Calculated properties

Co<sub>2</sub>PtNi<sub>2</sub>Al<sub>5</sub>, (101) slab, ≈8-Å-thick layer with the outermost Al substituted by Si, indices in the ordered crystal's lattice basis by HSE06 (remark: doubtful) => electron work function 4.4 eV
Y<sub>5</sub>PtAu<sub>4</sub>(110) surface (#123), 10.0 Å thick by HSE06 (remark: doubtful: it includes the strain energy of another functional's geometry) => surface energy σ 1.0 J m-2
MgHgZn<sub>6</sub>S<sub>4</sub>Te<sub>4</sub> (#6) by PBEsol => mean atomic volume 25 Å^3/atom
MoNi4 (I4/m) by HISS+SOC => theoretical electronic band gap 0.0 eV; vs measured: band gap = 0 eV (metallic, no gap)
Ag<sub>2</sub>Sn (#189) by HISS => mean density of states in a window of roughly ±0.4 eV centred on E<sub>F</sub> 0.254 states/eV per atom
MgIrP(100) surface (#62), 9.5 Å thick by LDA => electron work function 4.4 eV
Ca<sub>3</sub>Mg<sub>2</sub>Ag(110) surface (#123), 5.2 Å thick by PET-OMat-S (machine-learned potential) => surface energy σ 0.4 J m-2
Be<sub>3</sub>HgMg<sub>2</sub>Te<sub>6</sub> (#8) by HSE06 (remark: doubtful) => electron effective mass 0.41 m0
Ni<sub>2</sub>MnFe (#5) by PBEsol (remark: doubtful) => formation energy from the elements 0.0 eV atom⁻¹
rhombohedral Sb (#166), Li at a substitutional site (Li<sub>Sb</sub>), 1 of 32 replaced by r²SCAN => cell length a 4.295 Å, unit-cell parameter c 11.78 Å, ⟨d⟩ from the doped site to its 6 NNs 3.137 Å, lattice volume change on a per-atom basis -0.669 %
PbSnSTe(010) surface (#8), 6.4 Å thick by PBEsol => CBM depth below vacuum 4.0 eV
HfZr<sub>2</sub>Au<sub>2</sub>NiAl<sub>3</sub> (#38) by r2SCAN+rVV10 => mean atomic volume 17 Å^3/atom